Calculated properties

Task: estimate the HSE06 result for YNiAuZn (R3m).
Answer: density of states within about 0.2 eV of the Fermi energy 0.454 states/eV per atom and ⟨v$_{F}$⟩ 6.559 10⁵ m/s

Q: What does AM05+SOC give for LaPdMnGe$_{2}$ (I-4m2) (ε$_{biax}$ = +2% in the (110) plane)?
A: The density of states within about 0.2 eV of the Fermi energy is 0.487 states/eV per atom, the maximum site-projected spin moment is 3.532 Bohr magnetons and the largest orbital moment magnitude on any atom is 0.014 Bohr magnetons.

Q: What does r²SCAN+rVV10 give for NbTiN (P31m) (lattice parameters set to NbVN values)?
A: The density of states within about 0.2 eV of the Fermi energy is 0.372 states/eV per atom.

Q: What does PBEsol give for HgZnPb2Bi4 (I-4)?
A: The density of states within about 0.2 eV of the Fermi energy is 0.238 states/eV per atom.

Q: What does v2-sregTM give for α-Sn (Fd-3m) (-1% axial strain in the [110] direction)?
A: The density of states within about 0.2 eV of the Fermi energy is 0.039 states/eV per atom.

Task: estimate the PBEsol result for Ir2CuAl4 (R-3m).
Answer: density of states within about 0.2 eV of the Fermi energy 0.256 states/eV per atom, shear modulus (VRH average) 72.96 GPa, E$_{Hill}$ 191.6 GPa, single-crystal elastic constant C11 295.0 GPa, single-crystal elastic constant C12 138.0 GPa and single-crystal elastic constant C13 101.7 GPa

Task: estimate the HSE06 result for Au$_{2}$AgIn (P4/mmm).
Answer: density of states within about 0.2 eV of the Fermi energy 0.233 states/eV per atom and ⟨v$_{F}$⟩ 14.49 10⁵ m/s

Q: What does WC give for La$_{2}$AuSi (Pmmm)?
A: The density of states within about 0.2 eV of the Fermi energy is 0.729 states/eV per atom and the ⟨v$_{F}$⟩ is 3.574 10⁵ m/s.

Task: estimate the HSE06 result for Si$_{2}$CGe (P3m1).
Answer: density of states within about 0.2 eV of the Fermi energy 0.144 states/eV per atom

Q: What does SG4 give for V$_{7}$Ir (I4/mmm)?
A: The density of states within about 0.2 eV of the Fermi energy is 0.884 states/eV per atom.

Q: What does optB88-vdW give for Rh$_{2}$Ni$_{3}$ (Immm) (ε$_{biax}$ = -0.5% in the (100) plane)?
A: The density of states within about 0.2 eV of the Fermi energy is 1.979 states/eV per atom, the spin polarisation of the electronic states near the Fermi level is -4.56 % and the maximum site-projected spin moment is 0.443 Bohr magnetons.

Task: estimate the HSE06 result for ordered Hf$_{0.5}$Ti$_{0.5}$TaN (Pm).
Answer: density of states within about 0.2 eV of the Fermi energy 0.207 states/eV per atom

Task: estimate the HSE12s result for Zr2CuSn (P4/mmm).
Answer: density of states within about 0.2 eV of the Fermi energy 0.689 states/eV per atom, ⟨v$_{F}$⟩ 3.671 10⁵ m/s, shear modulus (VRH average) 40.86 GPa, E$_{Hill}$ 109.0 GPa, single-crystal elastic constant C11 143.7 GPa and single-crystal elastic constant C12 79.87 GPa

Task: estimate the HSE06 result for Ca$_{3}$In$_{2}$Al (Cmmm) (lattice parameters set to Ca$_{3}$In$_{2}$Sn values).
Answer: density of states within about 0.2 eV of the Fermi energy 0.368 states/eV per atom

Q: What does PBEsol give for Ba$_{2}$Mg$_{3}$In (R-3m) (lattice parameters set to Ba$_{2}$Mg$_{3}$Al values)?
A: The density of states within about 0.2 eV of the Fermi energy is 0.817 states/eV per atom.

Q: What does SG4 give for Ta2RuRh (Fm-3m)?
A: The density of states within about 0.2 eV of the Fermi energy is 1.455 states/eV per atom and the ⟨v$_{F}$⟩ is 3.272 10⁵ m/s.

Q: What does LDA+U+SOC give for Sc$_{2}$TiGaO (P4/mmm)?
A: The density of states within about 0.2 eV of the Fermi energy is 0.589 states/eV per atom, the maximum site-projected spin moment is 0.689 Bohr magnetons and the largest orbital moment magnitude on any atom is 0.039 Bohr magnetons.

Task: estimate the PBEsol+SOC result for YRhPtZn (F-43m).
Answer: density of states within about 0.2 eV of the Fermi energy 0.492 states/eV per atom and ⟨v$_{F}$⟩ 4.043 10⁵ m/s

Q: What does HSE06 give for Zr$_{4}$CdGa (I422) (-2% axial strain in the [110] direction)?
A: The density of states within about 0.2 eV of the Fermi energy is 0.788 states/eV per atom, the strain energy per atom is 3.690 meV atom⁻¹ and the tension-positive uniaxial stress is -2.160 GPa.

Task: estimate the HSE06 result for Fe$_{2}$P (I4/mcm).
Answer: density of states within about 0.2 eV of the Fermi energy 0.400 states/eV per atom, spin polarisation of the electronic states near the Fermi level -49.13 % and maximum site-projected spin moment 3.090 Bohr magnetons
Experimentally, Fe2P (P-62m) has an ordered moment of 1.7 μB (single crystal, for Fe, 77 K, polarized neutron diffraction at liquid-nitrogen temperature).

Q: What does WC give for ScPtZn (I4mm)?
A: The density of states within about 0.2 eV of the Fermi energy is 0.377 states/eV per atom and the ⟨v$_{F}$⟩ is 4.728 10⁵ m/s.

Q: What does r2SCAN give for NbRuIrMo (Pmmm) (lattice parameters set to NbRuIrCo values)?
A: The density of states within about 0.2 eV of the Fermi energy is 0.871 states/eV per atom and the ⟨v$_{F}$⟩ is 6.181 10⁵ m/s.

Q: What does HSE06 give for Ta$_{2}$TiSi$_{2}$C$_{5}$ (P3m1)?
A: The density of states within about 0.2 eV of the Fermi energy is 0.166 states/eV per atom.

Task: estimate the HSE12s result for LaZn$_{2}$Ge$_{2}$ (C2/m).
Answer: density of states within about 0.2 eV of the Fermi energy 0.318 states/eV per atom

Task: estimate the HSE06+D3(BJ) result for Ti$_{3}$S$_{2}$Se$_{4}$ (P3m1) (ε$_{biax}$ = +1% in the (0001) plane).
Answer: density of states within about 0.2 eV of the Fermi energy 0.107 states/eV per atom, strain energy per atom 2.085 meV atom⁻¹ and average in-plane normal stress (+ tensile, − compressive) 1.708 GPa

Q: What does PBEsol give for AlB2-type YSi$_{2}$ (+0.8% axial strain in the [0001] direction)?
A: The density of states within about 0.2 eV of the Fermi energy is 0.578 states/eV per atom, the ⟨v$_{F}$⟩ is 6.998 10⁵ m/s, the strain energy per atom is 0.522 meV atom⁻¹ and the tension-positive uniaxial stress is 0.931 GPa.

Task: estimate the r²SCAN+rVV10 result for ZrPt$_{2}$S$_{2}$Te$_{4}$ (P3m1) (ε$_{biax}$ = +2.25% in the (0001) plane).
Answer: density of states within about 0.2 eV of the Fermi energy 0.433 states/eV per atom, strain energy per atom 10.19 meV atom⁻¹ and average in-plane normal stress (+ tensile, − compressive) 3.006 GPa

Q: What does WC give for Cr3Ge (Pm-3n) (-4.5% biaxial strain in the (111) plane)?
A: The density of states within about 0.2 eV of the Fermi energy is 0.729 states/eV per atom.

Q: What does rev-vdW-DF2 give for LaIrGe$_{3}$ (I4mm)?
A: The density of states within about 0.2 eV of the Fermi energy is 0.293 states/eV per atom.

Q: What does r2SCAN give for CoB (Pnma) ((001) plane strained biaxially by +1.6%, remaining dimensions unchanged)?
A: The density of states within about 0.2 eV of the Fermi energy is 0.230 states/eV per atom, the strain energy per atom is 8.423 meV atom⁻¹ and the average in-plane normal stress (+ tensile, − compressive) is 10.59 GPa.

Q: What does LDA give for ordered Ti$_{0.5}$Zr$_{0.5}$SnAs (P4mm)?
A: The density of states within about 0.2 eV of the Fermi energy is 0.489 states/eV per atom.

Q: What does HSE06 give for Ti3In (I4/mmm) (-1% uniaxial strain along [001])?
A: The density of states within about 0.2 eV of the Fermi energy is 0.559 states/eV per atom, the ⟨v$_{F}$⟩ is 3.848 10⁵ m/s, the strain energy per atom is 0.995 meV atom⁻¹ and the tension-positive uniaxial stress is -1.556 GPa.